First-principles data

Experiment gives unstrained C2K2Pt (P-3m1) a = 5.094, c = 5.227 Å (4 K, neutron powder diffraction). We ran DFT-r2SCAN on trigonal C₂K₂Pt (P3̄m1) (uniaxially strained by +3% along [112̄0]) and found that its lattice constant a is 5.116 Å, its lattice constant c is 5.195 Å, its density is 4.104 g/cm³, its mean distance to the nearest neighbour is 2.091 Å, its shortest distance from K to its first shell of neighbours is 2.979 Å and its longest distance from K to its first shell of neighbours is 3.059 Å.